Computed values

At the Stillinger-Weber (force field) level, zinc-blende ZnS in F-43m (-1% biaxial strain in the (001) plane) shows an average volume per atom of 20 Å³ per atom. In experiments on unstrained ZnS (F-43m), the volume is 19.09 Å³/atom (diffraction).
At the PBEsol level, niobium shows a ρ(300 K) of 16 μΩ cm. In the lab, it shows a resistivity of 12.5 μΩ cm (standard conditions).
At the revPBE+D3 level, tetragonal rutile tin dioxide (at a pressure of 4 GPa) shows a hole effective mass (harmonic mean over directions) of 1.503 m_0.
At the PBEsol level, TaWMoP3 in P-6 shows a lowest optical phonon frequency at Γ (imaginary shown as negative) of 146.8 cm^-1, a phonon-limited basal-plane resistivity at room temperature of 20.99 μΩ cm, a c-axis resistivity due to electron-phonon scattering at room temperature of 14.24 μΩ cm, an electron-phonon mass enhancement parameter λ of 0.232 and an electron MFP at room temperature of 11.56 nm.
According to PBEsol, TiB2 in P6/mmm (on the lattice of MgB2) has an avg. NN distance rNN of 2.009 Å and a mean distance d_avg of the 12 nearest atoms from the Ti site of 2.487 Å.
At the PBEsol level, orthorhombic WVC₂ in Pmm2 shows a ρ(300 K) of 28 μΩ cm.
According to PBEsol, trigonal Al₃N₂P in P3m1 (lattice fixed to that of Ga₃N₂P) has an avg. NN distance rNN of 1.993 Å and an average distance from the Al site to the atoms in its nearest-neighbour shell of 2.004 Å.
According to PBEsol, Mo3TiN4 in Pm-3m has a calculated density of 8.352 g cm⁻³, an avg. NN distance rNN of 2.135 Å, an a-axis lattice constant of 4.271 Å and a mean distance d_avg of the 6 nearest atoms from the Mo site of 2.135 Å.
At the PBEsol level, cubic ordered Mg₀.₅Cd₀.₅Ag in Fm3̄m (lattice fixed to that of MgAg₂Zn) shows a DOS near EF (about ±0.2 eV) of 0.246 states/eV per atom and a mean Fermi speed of 13.99 10⁵ m/s.
At the PET-OMat-S (machine-learned potential) level, TiWN2 in P-6m2 shows a ΔHf of -1.1 eV/atom.
At the GFN1-xTB (tight binding) level, 3C-silicon carbide in F4̄3m (at a pressure of 20 GPa) shows a calculated direct band gap of 3.930 eV. In the lab, SiC (3C, F-43m) at ambient pressure shows a smallest direct gap of 6.0 eV (298 K).
At the PBEsol level, Rb in Im-3m (+0.8% biaxial strain in the (001) plane) (remark: doubtful: the k-mesh, or the interpolation on it, may be too coarse) shows an E_strain of -0.199 meV per atom and an average in-plane stress (σxx + σyy)/2 (tensile > 0) of -0.013 GPa.
At the PBEsol level, MoSi2-type AlAu2 in I4/mmm shows an elastic tensor component C13 of 142.5 GPa, an elastic tensor component C33 of 218.2 GPa, an elastic tensor component C44 of 49.02 GPa, a direction-averaged Drude plasma frequency of 7.373 eV, an in-plane Drude plasma frequency of 7.852 eV and a Drude plasma frequency for light polarized along c of 6.308 eV.
According to MS2, trigonal Pd₂In₃ in P3̄m1 has a DOS near EF (about ±0.2 eV) of 0.275 states/eV per atom.
At the PBEsol level, tetragonal LiAg in P4/nmm ((4+4) SL) shows an average volume per atom of 17 Å³ per atom. In the lab, LiAg (Pm-3m) shows a volume of 15.90 Å³/atom (diffraction).
According to PBE, tetragonal ZrV₂C₃ in I4/mmm has a DOS near EF (about ±0.2 eV) of 0.557 states/eV per atom.
According to PBE+D3(BJ), β-cristobalite silica in I4̄2d (under biaxial strain of +3% in the (001) plane, other dimensions fixed) has a calculated bandgap energy of 6.7 eV. In experiments on unstrained SiO2 (amorphous, fused silica), the band gap is 9.0 eV (298 K).
At the WC level, hexagonal ordered MoAs₀.₅Sb₀.₅ in P6̄m2 shows a DOS near EF (about ±0.2 eV) of 0.560 states/eV per atom and a mean Fermi speed of 4.721 10⁵ m/s.
According to r²SCAN+D3(BJ), 2H-SnS2 in P-3m1 (-2% biaxial strain in the (0001) plane) has an average volume per atom of 22 Å³ per atom.
According to optB88-vdW, tetragonal calcium carbide has an average volume per atom of 16 Å³ per atom. Measurements on CaC2 (P-1) find a volume of 16.32 Å³/atom (diffraction).
At the PBEsol level, tetragonal RuAgCu₂ in I4̄m2 shows an elastic tensor component C12 of 183.2 GPa, an elastic tensor component C13 of 159.6 GPa, an elastic tensor component C33 of 225.4 GPa, an elastic tensor component C44 of 78.81 GPa, a largest atomic spin magnetic moment of 0.621 Bohr magnetons and a direction-averaged Drude plasma frequency of 2.864 eV.
According to PBEsol, rock-salt strontium sulfide in Fm3̄m (under biaxial strain of +3.6% in the (001) plane, other dimensions fixed) has a hole effective mass (harmonic mean over directions) of 0.525 m_0, an E_strain of 26.23 meV per atom and an average in-plane stress (σxx + σyy)/2 (tensile > 0) of 3.997 GPa.
At the PBEsol level, cubic BaMg₃S₄ in Pm3̄m shows an average volume per atom of 22 Å³ per atom.
At the PBEsol level, tetragonal InAl₂P₂As in I4̄m2 shows an average volume per atom of 23 Å³ per atom.
According to WC, aluminum nitride (under biaxial strain of +2.4% in the (0001) plane, other dimensions fixed) has an E_strain of 18.36 meV per atom and an average in-plane stress (σxx + σyy)/2 (tensile > 0) of 11.04 GPa.
At the LDA level, rock-salt cesium iodide shows a νH of 0.330, a polycrystalline longitudinal elastic wave velocity vl of 2.207 km s⁻¹, a transverse wave speed cT in a polycrystalline solid of 1.112 km s⁻¹ and a Debye temperature from elastic constants of 99.67 K. In the lab, CsI (CsCl structure, Pm-3m) shows a transverse speed of sound of 1.267 km/s (polycrystal, derived from elastic constants and density, VRH average). In the lab, CsI (CsCl type, Pm-3m) shows a Poisson's ratio of 0.255 (286 K, Hill average from single-crystal constants, ultrasonic pulse) and a longitudinal speed of sound of 2.225 km/s (286 K, Hill average from single-crystal constants, ultrasonic pulse). In the lab, CsI (Pm-3m) shows a Debye temperature of 100 K.
According to PBEsol, TaP in P63/mmc (on the lattice of VP) (remark: doubtful) has a mean Fermi speed of 4.328 10⁵ m/s.
At the PBEsol level, cubic RuNiAl₂ in Fm3̄m shows an average volume per atom of 12 Å³ per atom.
At the PW91 level, NaCl-type indium monotelluride (at a pressure of 2 GPa) shows a DOS near EF (about ±0.2 eV) of 0.467 states/eV per atom and a mean Fermi speed of 9.898 10⁵ m/s.
At the PBEsol level, rhombohedral potassium niobate in R3m (at a pressure of 2 GPa) shows a CBM effective mass of 0.59 m_0.
At the HSE06@PBE level, cubic cadmium selenide in F4̄3m (-2.4% uniaxial deformation along [001], cell otherwise fixed) shows a calculated direct band gap of 1.382 eV. In the lab, unstrained CdSe (sphalerite, F-43m) shows a band gap of 1.7 eV (300 K, direct).
According to PBEsol, rock-salt barium telluride in Fm3̄m (ε_[001] = -0.75%, uniaxial) has an E_strain of 0.613 meV per atom and a stress along the uniaxial loading direction (positive for tension) of -0.602 GPa.